First-principles data

Task: estimate the TPSS result for the nickel oxide NiO (Fm-3m) (remark: not the ground state).
Answer: magnetic moment 0.97 μB/atom

Task: estimate the r2SCAN+D3(BJ) result for the lithium bismuth oxide LiBiO2 (P-6m2).
Answer: hole mass (harmonic mean over directions) 0.248 m_e

Q: What does DFT-PBEsol give for TiSi2 (Fm-3m)?
A: The volume is 16.9 Å³/atom.
Experiment gives TiSi2 (Fddd) a volume of 14.14 Å³/atom (diffraction).

Task: estimate the r2SCAN+rVV10 result for the tantalum tungsten rhenium sulfide TaW2ReS8 (P2/m) (remark: doubtful: it includes the strain energy of another functional's geometry).
Answer: formation energy -0.72 eV/atom

Q: What does DFT-PBEsol give for AlB2-type TaB2 (P6/mmm)?
A: The formation energy is -0.71 eV/atom.
As measured, it has a formation enthalpy of -209.3 kJ/mol, or -0.7231 eV/atom (hexagonal).

Q: What does DFT-PBEsol give for Pb2ZrTiO6 (P4mm) (-1.5% biaxial strain in the (001) plane)?
A: The strain normal to the (001) plane is 2.761 %.

Task: estimate the PBE0 result for cubic BaZrO3 (-1% (110) biaxial strain).
Answer: calculated smallest direct gap 5.634 eV
As measured, unstrained BaZrO3 (cubic perovskite, Pm-3m) has a smallest direct gap of 4.86 eV (UV-visible transmittance).

Q: What does DFT (r2SCAN) give for zinc-blende ZnS (F-43m) ((111) in-plane biaxial strain of +1%, no out-of-plane cell relaxation)?
A: The energy relative to the unstrained cell is 2.035 meV/atom and the mean in-plane stress, positive in tension is 1.806 GPa.

Task: estimate the DFT (LDA) result for VSnSe4 (P2/m).
Answer: magnetic moment 0.09 μB/atom

Q: What does DFT-PBEsol give for the tin cadmium telluride SnCdTe2 (R-3m)?
A: The density of states within about 0.2 eV of the Fermi level is 0.271 states/eV per atom and the mean Fermi velocity is 6.537 10⁵ m/s.

Task: estimate the Buckingham (force field) result for anatase TiO2 (I41/amd) (+2.4% uniaxial strain along [001]).
Answer: energy relative to the unstrained cell 3.274 meV/atom and uniaxial stress, positive in tension 3.815 GPa

Q: What does PET-OMAD-S (machine-learned potential) give for B2 LaMg (Pm-3m) (+1% biaxial strain in the (110) plane)?
A: The energy relative to the unstrained cell is 1.146 meV/atom and the mean in-plane stress, positive in tension is 0.630 GPa.

Q: What does DFT-PBEsol give for YIn3Ga2N6 (P3m1)?
A: The volume is 11.8 Å³/atom.

Task: estimate the PBE+D2 result for VNbCN (R3m) ((0001) in-plane biaxial strain of -2.4%, no out-of-plane cell relaxation).
Answer: density of states within about 0.2 eV of the Fermi level 0.412 states/eV per atom and mean Fermi velocity 4.812 10⁵ m/s

Q: What does DFT-PBEsol give for Hf3GeO8 (P-4m2) (on the lattice of Hf3ZrO8) (remark: doubtful)?
A: The mean electronic relative permittivity is 5.976 and the long-wavelength refractive index (mean over directions) is 2.445.

Task: estimate the DFT-PBEsol result for InB2As2P (P3m1).
Answer: volume 16.6 Å³/atom